kochkarite (PbBi4Te7) (P-3m1): calculated and measured properties

Lattice constant a. Calculations give 4.412 Å with PBE+D3(BJ). In the lab it is 4.426 Å (kochkarite), 4.42 Å (powder X-ray diffraction) and 4.421 Å (trigonal).

Electron mass. Calculations give 0.139 m_e with GLLB-SC and 0.108 m_e with PBE+D3(BJ). Experiment gives 0.29 m_e (strongly degenerate n-type, plasma edge reflectivity).

Lattice constant c. Calculations give 23.82 Å with PBE+D3(BJ). Measurements give 23.892 Å (kochkarite), 23.879 Å (powder, X-ray diffraction) and 23.876 Å (trigonal, XRD).

Band gap. Calculations give 0.35 eV with revPBE+D3, 0.33 eV with PBE+D3, 0.68 eV with HSE06+D3, 0.28 eV with DFT (LDA), 0.34 eV with PBE+D3(BJ) and 0.32 eV with optB86b-vdW. Experiment gives 0.2 eV.

Lattice thermal conductivity at 300 K. Calculations give 1.2 W/(m K) with Boltzmann equation in r2SCAN+rVV10. In the lab it is 1.71 W/(m K) (thermal conductivity, in the basal plane, 295 K, less the electrons' part, phonon part of the measured thermal conductivity) and 0.52 W/(m K) (thermal conductivity, along c, 295 K, less the electrons' part, phonon part of the measured thermal conductivity).

Formation energy. Calculations give -0.287 eV/atom with HSE06+D3. Measurements give -223 kJ/mol, or -0.193 eV/atom (formation enthalpy).